Ba4Li3SiP2 in Pm, monoclinic, (001) slab | RPBE | adsorption energy of whole N2 in RPBE -0.27 eV
SnLuKO4 in Pmc21, orthorhombic | r2SCAN+rVV10 | formation energy -2.64 eV/atom
Cu2Tb2Te in P-6m2, hexagonal | DFT-r2SCAN (remark: 4f levels left out) | calculated band gap 0.00 eV
Hg3PbNa2Cl12 in C2/m, monoclinic | HSE06+D3 (remark: without LO-TO splitting) | highest zone-center phonon 348 cm-1
GaNdSrO4 in I4mm, tetragonal, neutral O vacancy, O-rich | DFT-r2SCAN | formation energy 5.43 eV
SiC: 4H-SiC with 2 Al and 3 C added, and 2 Si removed, in charge state −1, structure c127f8 | Our DFT code (PBEsol) | energy from the start 0.00 eV
BaNa4O3 in R-3, rhombohedral | DFT-r2SCAN | calculated least direct gap 3.04 eV
Zn2CuPd in P4/mmm, tetragonal, (111) slab | RPBE | adsorption energy of O by RPBE 0.65 eV | adsorption energy of CO by RPBE -0.54 eV | adsorption energy of O less that of CO by RPBE 1.19 eV
HfO2: polar orthorhombic HfO2 with 1 O, 1 Zr and 1 H added, and 1 Hf removed, in charge state −2, structure 6d1573 | Our DFT code (PBEsol) | energy from the start -0.01 eV
diamond (C) containing 10^20.38 B atoms/cm³, synthesized in 10^−3 bar of hydrogen at 1700 °C and subsequently heat-treated at 575 °C | VASP (PBEsol with hybrid band edges) (remark: hydrogen from H2 or its compound with the anion, whichever gives it the lower chemical potential) | log10 of the holes per cm³ 19.12 | log10 of the solubility per cm³ 19.76 | supersaturation 0.472 eV
Bi5SbO8(PO4)2 in P2 | r2SCAN+rVV10 | density 7.93 g/cm³ | energy above competing phases 91 meV/atom | cohesive energy 4.52 eV/atom
Tb2LuPt in Pnma | DFT-r2SCAN (remark: 4f moments left out; the magnetic order is undecided) | largest atomic moment 0.15 μB | magnetisation 0.11 T | size of the spin polarisation at Fermi level 21 %
GaSe, doped with 10^15.3 cm⁻³ Cd, grown at 600 °C with anion share 0 | Our DFT code (r2SCAN) | log10 of the holes per cm³ 15.24 | acceptor level 0.124 eV | log10 of the compensating charge per cm³ 14.24 | log10 of the solubility per cm³ 17.29 | supersaturation -0.523 eV
Na2HfPtSb2 in P-4m2, (001) surface | r2SCAN+rVV10 | surface energy 0.32 J/m2
0.13% In-doped Cu with 70 nm grains and Σ5(310) GBs | DFT-PBE | activation energy of the metal in the covered boundary 1.08 eV | segregation energy -0.940 eV
Pb2TlCl7 in C2/m, monoclinic | DFT-r2SCAN | electronic permittivity by r2SCAN 4.31
As2O5 in P212121 | DFT-r2SCAN | formation energy -1.21 eV/atom [lab value: formation enthalpy -221.1 kcal/mol (298 K)]
Gd3O4I in I-4m2, tetragonal | BEEF-vdW | volume 20.9 Å³/atom
Ba11Te3Se6F4 in R-3m | a fit to the RPA's screening (on r2SCAN's bands) | inverse range of the screening 1.18 Å⁻¹
TiRh15Cd7CuO32 in R3m, rhombohedral | DFT-r2SCAN | formation energy -1.15 eV/atom
Al2SrGeO6 in P-1, triclinic, pH: 7 | a Pourbaix diagram (r2SCAN, with tabulated energies of ions and oxides) | driving force to decompose in water at pH 7 and 1.23 V 0.13 eV per atom | share of its atoms other than O and H that dissolve or leave as gas at pH 7 and 1.23 V 25 % | volume of the solids with oxygen that it turns into at pH 7 and 1.23 V, over its own 0.8
PdRuTi2 in Fm-3m, cubic, (110) slab | r2SCAN+rVV10 | surface energy 2.10 J/m2
VAs2 in C2/m, (20-1) surface | PET-MAD | transition-state energy for splitting H2 by a learned potential, which relaxed the structures 0.42 eV | adsorption energy of whole H2 by a learned potential, which relaxed the structures -0.06 eV | energy of H2's fragments side by side by a learned potential, which relaxed the structures 0.41 eV
CsCu4TeSe2 in P4/mmm | DFT-r2SCAN | volume 22.0 Å³/atom
K6Zn2O5 in C2/m | DFT-r2SCAN | volume 19.7 Å³/atom
P in Si(001) at −2% strain under H at Δμ = −0.5 eV | VASP (PBE) | surface energy 0.778 J/m² | clearing potential -0.929 eV | mean surface stress 0.666 N/m | distance to a phase boundary 0.41 eV | segregation energy -0.890 eV
Ga3Tc2Zr3B in P63/mcm, hexagonal, (10-10) slab | DFT-r2SCAN | surface energy 1.71 J/m2
anti-NiAs-type RhB, interstitial H atom | DFT-r2SCAN | binding energy of one added H atom -1.82 eV | volume that one added H atom takes up 3.2 Å³ | change of the cell's net moment with one H atom added 0.00 μB
ScCaGe2 in P21/m, monoclinic | DFT-r2SCAN | formation energy -0.77 eV/atom
Ni3RhSb8 in P2/m | DFT-r2SCAN | volume 21.5 Å³/atom
CuBaN in C2/c, monoclinic | r2SCAN+rVV10 | density 5.86 g/cm³ | energy above competing phases -30 meV/atom | cohesive energy 4.24 eV/atom
Cs4Sb2O5 in Amm2 | DFT-HSE06 | calculated least direct gap 3.52 eV